First-principles data

Within DD-RSH-CAM, InGa4PAs4 (R3m, No. 160) (biaxially strained by +1.5% in the (0001) plane, cell otherwise fixed) is found to have a calculated band gap of 0.73 eV.
Cu2Al2SO3 (Cm) was studied in HSE06, where its calculated band gap equals 1.21 eV.
Within HSE06, Ta5MoN6 (Imm2) is found to have a calculated band gap of 0.00 eV.
Within PBEsol, NaBiSeTe (R3m, No. 160) is found to have a calculated band gap of 1.13 eV.
Within r2SCAN+rVV10, delta-Al3Ni2 (P-3m1) (-3% uniaxial strain along [11-20]) is found to have a calculated band gap of 0.00 eV.
Measurements on NbNO (P21/c) find an optical gap of 2.1 eV (at an unstated temperature, on a film). baddeleyite-type NbNO (under biaxial strain of +0.5% in the (010) plane) was studied in DSH, where its calculated band gap equals 2.97 eV.
Pb4At5I3 (Cm, No. 8) was studied in rev-vdW-DF2, where its calculated band gap equals 1.70 eV.
When unstrained CuBiOTe (P4/nmm) is measured, the band gap is 0.4 eV (optical measurement). CuBiOTe (P4/nmm) (+1.5% uniaxial strain along [100], other dimensions held) was studied in PBEsol, where its calculated band gap equals 0.00 eV.
K2Ag2SeTe (P-6m2, No. 187) was studied in r2SCAN0, where its calculated band gap equals 1.68 eV.
Within HSE06, Pb6HgSTe6 (R3m) is found to have a calculated band gap of 0.67 eV.
K2SCl4Br2 (I4/m, No. 87) was studied in optB88-vdW, where its calculated band gap equals 1.75 eV.
Within HSE06, Rh6CuNiAl4 (I4/mmm, No. 139) (under biaxial strain of -2.25% in the (100) plane) is found to have a calculated band gap of 0.00 eV.
Ba2LaTaO6 (R-3, No. 148) (under biaxial strain of -2% in the (0001) plane) was studied in HSEsol, where its calculated band gap equals 5.09 eV.
Within TM, ordered Si0.5Ge0.125Sn0.375 (R3m, No. 160) (biaxially strained by +2% in the (0001) plane, cell otherwise fixed) is found to have a calculated band gap of 0.00 eV.
Pd3MgO6 (Cmmm) was studied in HSE06, where its calculated band gap equals 1.34 eV.
As measured, unstrained CuNbO3 (C2/m) has a band gap of 1.89 eV (powder, diffuse reflectance). CuNbO3 (C2/m) (-3% biaxial strain in the (100) plane) was studied in DD-RSH-CAM, where its calculated band gap equals 3.07 eV.